DFT results

DFT (PBE) gives a freestanding sheet of Ga₂SeTe₂ an average DOS within approximately ±0.2 eV of the Fermi level of 0.379 states/eV per atom.
r2SCAN meta-GGA predicts that tetragonal AlIn (P4/mmm) (+4.5% [001] uniaxial strain) has an average DOS within approximately ±0.2 eV of the Fermi level of 0.425 states/eV per atom and a stress along the uniaxial loading direction (positive for tension) of 1.426 GPa.
AM05 gives tetragonal TiNiCuZn (P4mm) an average DOS within approximately ±0.2 eV of the Fermi level of 0.779 states/eV per atom and an average Fermi velocity of 2.924 10⁵ m/s.
DFT (PBEsol) gives rock-salt LaS (Fm-3m) (+2% biaxial strain in the (001) plane, other dimensions held) an average DOS within approximately ±0.2 eV of the Fermi level of 0.620 states/eV per atom and an average Fermi velocity of 6.466 10⁵ m/s.
DFT (PBE) gives NbW2CN2 (Cm) (-0.75% biaxial strain in the (001) plane) an average DOS within approximately ±0.2 eV of the Fermi level of 0.304 states/eV per atom.
When Fe3Pt (ordered fcc, Pm-3m) at ambient pressure is measured, the ordered moment is 2.7 μB (for Fe). r2SCAN meta-GGA predicts that L12 Fe₃Pt (Pm-3m) (12 GPa) has an average DOS within approximately ±0.2 eV of the Fermi level of 0.946 states/eV per atom, a spin polarization P close to the Fermi level of -69.88 % and a largest local magnetic moment (spin contribution) of 2.960 μB.
DFT-LDA predicts that monoclinic Rh₂NiCu (Cm) (-1.5% [100] uniaxial strain) has an average DOS within approximately ±0.2 eV of the Fermi level of 1.418 states/eV per atom, an average Fermi velocity of 2.040 10⁵ m/s, a strain energy of 1.590 meV per atom and a stress along the uniaxial loading direction (positive for tension) of -2.916 GPa.
DFT-LDA predicts that monoclinic BaNi₂As₂ (C2/m) (under biaxial strain of -2% in the (001) plane) has an average DOS within approximately ±0.2 eV of the Fermi level of 0.724 states/eV per atom.
DFT (PBEsol) predicts that hexagonal Ba₆AgIn (P-6m2) (1.5 GPa) has an average DOS within approximately ±0.2 eV of the Fermi level of 1.333 states/eV per atom.
PBE+D3(BJ) gives trigonal WNbS₃Te (P3m1) (under biaxial strain of +2.4% in the (0001) plane) an average DOS within approximately ±0.2 eV of the Fermi level of 0.805 states/eV per atom, a strain energy of 3.720 meV per atom and an average in-plane stress (tensile positive) of 1.391 GPa.
DFT (PBEsol) gives orthorhombic Pt₃Cd₃Ga₂ (Pmm2) an average DOS within approximately ±0.2 eV of the Fermi level of 0.324 states/eV per atom.
DFT-LDA predicts that trigonal GaAl₂As₂Bi (P3m1) has an average DOS within approximately ±0.2 eV of the Fermi level of 0.038 states/eV per atom, an isotropic shear modulus μ (Hill approximation) of 34.66 GPa, an E_Hill of 87.53 GPa, an elastic constant C11 of 112.6 GPa, an elastic constant C12 of 39.15 GPa and an elastic constant C13 of 30.97 GPa.
DFT (PBEsol) predicts that trigonal CdSnSe₂ (P3m1) (cell parameters taken from CdZnSe₂) has an average DOS within approximately ±0.2 eV of the Fermi level of 0.211 states/eV per atom and an average Fermi velocity of 5.186 10⁵ m/s.
DFT (PBEsol) predicts that tetragonal Ba₂CaReS₆ (I4/m) (-3% [001] uniaxial strain) has an average DOS within approximately ±0.2 eV of the Fermi level of 0.482 states/eV per atom, a strain energy of 5.637 meV per atom and a stress along the uniaxial loading direction (positive for tension) of -2.570 GPa.
DFT (PBEsol) gives tetragonal HgSnSeTe (P4/mmm) (cell parameters taken from PbSnSeTe) an average DOS within approximately ±0.2 eV of the Fermi level of 0.399 states/eV per atom and an average Fermi velocity of 5.637 10⁵ m/s.
DFT (PBEsol) predicts that BaAl2SnO6 (P4/mmm) has an average DOS within approximately ±0.2 eV of the Fermi level of 0.240 states/eV per atom.
DFT (PBEsol) predicts that rock-salt AgF (Fm-3m) (remark: doubtful) has an average DOS within approximately ±0.2 eV of the Fermi level of 0.218 states/eV per atom.
DFT (PBEsol) predicts that monoclinic CoPt₂NiSi₄ (Pm) (+1% [001] uniaxial strain) has an average DOS within approximately ±0.2 eV of the Fermi level of 0.259 states/eV per atom, a strain energy of 0.851 meV per atom and a stress along the uniaxial loading direction (positive for tension) of 2.078 GPa.
In experiments on Co (cubic close-packed (fcc), nanocrystalline, Fm-3m), the ordered moment is 1.8 μB (film, 21.6 nm, for Co, 300 K, SQUID magnetometry). r2SCAN meta-GGA gives fcc Co (+1.5% [111] uniaxial strain) an average DOS within approximately ±0.2 eV of the Fermi level of 0.652 states/eV per atom, an average Fermi velocity of 5.498 10⁵ m/s, a spin polarization P close to the Fermi level of -61.85 % and a largest local magnetic moment (spin contribution) of 2.020 μB.
rSCAN predicts that tetragonal AlAg (P4/nmm) has an average DOS within approximately ±0.2 eV of the Fermi level of 0.239 states/eV per atom and an average Fermi velocity of 10.18 10⁵ m/s.
DFT (PBEsol) gives cubic Pb₂SrIrO₆ (Fm-3m) (6 GPa) an average DOS within approximately ±0.2 eV of the Fermi level of 0.538 states/eV per atom.
DFT-LDA predicts that trigonal GeV₂C₂Sn (P3m1) has an average DOS within approximately ±0.2 eV of the Fermi level of 0.904 states/eV per atom.
rev-vdW-DF2 gives rhombohedral Pb₂Si₃C₃Sn₂ (R3m) (cell parameters taken from Ge₂Si₃C₃Sn₂) an average DOS within approximately ±0.2 eV of the Fermi level of 0.315 states/eV per atom.
DFT (PBEsol) gives MgZrRuGa (F-43m) an average DOS within approximately ±0.2 eV of the Fermi level of 0.615 states/eV per atom and an average Fermi velocity of 4.391 10⁵ m/s.